When ScCr2AsO8 [Imm2] is calculated with r²SCAN, the ρ is 4.89 g cm⁻³, the energy above the lowest-energy combination of other phases is 113 meV/atom, the cohesive energy E_c is 5.27 eV atom⁻¹ and the electronic density of states at the Fermi level N(E_F) is 0.29 per eV per atom.

When FeI2 [P42/nmc] is calculated with r²SCAN+rVV10, the cell volume per atom is 36.0 A^3/atom.

We ran r²SCAN on BaRuOsO6 [P2/m] and found that its ρ is 6.40 g cm⁻³ and its cohesive energy E_c is 5.34 eV atom⁻¹.

When caesium tungstate [R3m] is calculated with HSE, the theoretical E_g^dir is 5.56 eV, the ρ is 3.85 g cm⁻³ and the energy above the lowest-energy combination of other phases is 54 meV/atom.

We ran HSE on spinel mercury thiochromite and found that its HSE06 band gap reduction on ferromagnetic spin alignment is 0.80 eV and its HSE06 electronic gap with all magnetic moments aligned parallel is 1.01 eV.

When MgBeN [R-3m] is calculated with r²SCAN+rVV10, the cell volume per atom is 9.7 A^3/atom.

When Sr2Os2O7 [Imm2] is calculated with r²SCAN, the maximum local magnetic moment is 1.19 μ_B and the magnetization is 0.00 T.

When AcTh2PS4 [I4/mcm] is calculated with HSE, the theoretical E_g is 0.68 eV.

When Rb3Mg2Cl2F9 [I4/mmm] is calculated with r²SCAN+rVV10, the shear modulus is 25 GPa and the elastic modulus (E) is 62 GPa.

We ran optB86b-vdW on Cs3PdBr [Cmcm] and found that its net spin moment is 0.00 μ_B/atom.

We ran r²SCAN+U on NiMn(TeO3)2 [P21/c] and found that its net spin moment is 0.00 μ_B/atom.

We ran PBE+U on Ni9O10 [C2/m] and found that its cell volume per atom is 10.0 A^3/atom.

When InSiSe3 [C2/m] is calculated with a fit to the RPA's screening (on r²SCAN's bands), the range-separation parameter of the model dielectric function is 1.21 Å⁻¹.

When YRhPtSnSi [P4/nmm] is calculated with r²SCAN, the net spin moment is 0.00 μ_B/atom.

When MgMn4CoNi4 [Amm2] is calculated with r²SCAN, the cell volume per atom is 12.4 A^3/atom.

When Ba2NiGe3 [P6/mmm] is calculated with r²SCAN, the net spin moment is 0.00 μ_B/atom.

We ran HSE on KNd2NbO6 [C2/m] and found that its cell volume per atom is 15.1 A^3/atom.

When ReAlSi [Fdd2] is calculated with GGA-PBE, the ρ is 9.75 g cm⁻³, the energy above the lowest-energy combination of other phases is 68 meV/atom and the cohesive energy E_c is 5.67 eV atom⁻¹.

When Na7Sb6S13 [R-3] is calculated with r²SCAN, the E_f is -0.79 eV atom⁻¹.

When Mn3GaV2O8 [P1] is calculated with r²SCAN, the cell volume per atom is 10.9 A^3/atom.

When CdVO3 [Pnma] is calculated with r²SCAN+rVV10, the cell volume per atom is 13.2 A^3/atom. Experiment gives it a volume of 13.39 Å³/atom (diffraction).

We ran r²SCAN+D4 on Nb3Br7 [I4/mmm] and found that its ρ is 4.81 g cm⁻³ and its energy above the lowest-energy combination of other phases is 30 meV/atom.

We ran r²SCAN+U on LiFeO2 [Pna21] and found that its cell volume per atom is 11.0 A^3/atom.

When BaYTa2N5 [P4/mmm] is calculated with HSE, the theoretical E_g is 0.00 eV.

When LiGdSiS4 [I222] is calculated with r²SCAN, the theoretical E_g^dir is 1.95 eV.

We ran r²SCAN on NpPtBi [F-43m] and found that its net spin moment is 0.00 μ_B/atom.

We ran LDA against the same mixture on monoclinic Cu2SiS3 [Cc] (compare: mixture) and found that its energy above the competing phase assemblage in the local-density approximation is -6 meV/atom.

When A15 Nb3Sn [Pm-3n] is calculated with GGA-PBE, the bulk modulus is 164 GPa. Experiment gives it a bulk modulus of 165 GPa (A15, 35 K, adiabatic).

When CsAuAs2 [R-3] is calculated with HSE, the theoretical E_g^dir is 1.29 eV.

When Cu3Zn2V2O10 [P-3m1] is calculated with r²SCAN, the energy above the lowest-energy combination of other phases is 35 meV/atom.

When Ta3Ge2 [P4/mbm] is calculated with r²SCAN, the net spin moment is 0.00 μ_B/atom.

When PbBiTe2Br [Pnma] is calculated with HSE, the theoretical E_g is 1.59 eV.